Calculated properties

Pb2(SeO3)F2 [Cm] by r²SCAN+rVV10 => formation enthalpy -1.66 eV per atom
hexagonal barium titanium trisulfide [P63/mmc] by r2SCAN => formation enthalpy -1.94 eV per atom
LuTi3H8 [Pm-3m] by r2SCAN => formation enthalpy -0.56 eV per atom
monoclinic TlAgSnTe2 [C2/m] by r²SCAN+rVV10 => formation enthalpy -0.19 eV per atom
monoclinic KBeBO3 [C2/m] by r2SCAN => formation enthalpy -2.60 eV per atom
pyrite-type SiP2 [Pa-3] by HSE06 => formation enthalpy -0.15 eV per atom
cubic Mg2PdZn [Fm-3m] by PBEsol => formation enthalpy -0.40 eV per atom
rhombohedral Rh3PbBiS2 [R-3m] by PBEsol => formation enthalpy -0.39 eV per atom
LaCuSi [P63/mmc] by r2SCAN => formation enthalpy -0.67 eV per atom
rhombohedral Li5MgGaAl [R3m] by r2SCAN => formation enthalpy -0.17 eV per atom
Li3Al2 [P63/mmc] by r²SCAN+rVV10 => formation enthalpy -0.03 eV per atom
AgBi2O2I3 [I4/mmm] by r²SCAN+rVV10 => formation enthalpy -0.86 eV per atom
trigonal molybdic oxide [P31m] by PBEsol => formation enthalpy -1.97 eV per atom; vs experiment: MoO3 (Pnma): formation enthalpy -745.3 kJ/mol, or -1.931 eV/atom (298 K, Kubaschewski thermochemical tables)
tetragonal Hf3Ge2 [P4/mbm] by r2SCAN => formation enthalpy -0.76 eV per atom
monoclinic Mg2BeCl6 [C2] by r²SCAN+rVV10 => formation enthalpy -2.00 eV per atom
orthorhombic BaAg [Cmcm] by PBE => formation enthalpy -0.29 eV per atom